{"formula": "Th2FeB10", "sg": "Pbam", "case": "(041) surface, no spin", "xc": "r²SCAN", "work function [eV]": 3.84}
{"formula": "rhombohedral Y2SiTe (10-14) surface", "sg": "R-3m", "xc": "r²SCAN+rVV10", "work function [eV]": 4.00}
{"formula": "Ti2AlSb3", "sg": "P-4m2", "case": "(001) surface", "xc": "r²SCAN", "work function [eV]": 4.60}
{"formula": "hexagonal niobium(IV) selenide (0001) surface", "sg": "P6_3/mmc", "xc": "vdW-DF3-opt2", "work function [eV]": 5.81, "experimental value": "NbSe2 (P63/mmc): work function = 5.9 eV"}
{"formula": "rhombohedral hafnium(I) chloride (0001) surface", "sg": "R-3m", "xc": "r²SCAN+D4", "work function [eV]": 3.31}
{"formula": "cubic V6CoIr (321) surface", "sg": "Pm-3", "xc": "r²SCAN", "work function [eV]": 4.09}
{"formula": "SrMg4Sn2", "sg": "P42/mnm", "case": "(301) surface", "xc": "r²SCAN", "work function [eV]": 3.40}
{"formula": "trigonal ScPd2In2 (0001) surface", "sg": "P-3m1", "xc": "r²SCAN", "work function [eV]": 4.05}
{"formula": "monoclinic Ni2Rh3 (31-1) surface", "sg": "C2/m", "xc": "r²SCAN", "work function [eV]": 4.94}
{"formula": "tetragonal Zr3Si (120) surface", "sg": "P4_2/n", "xc": "r²SCAN+rVV10", "work function [eV]": 3.72}
{"formula": "tetragonal Hf3Cu4 (110) surface", "sg": "I4/mmm", "xc": "r²SCAN", "work function [eV]": 4.30}
{"formula": "LiTi4N4", "sg": "I4/m", "case": "(100) surface", "xc": "r²SCAN", "work function [eV]": 3.03}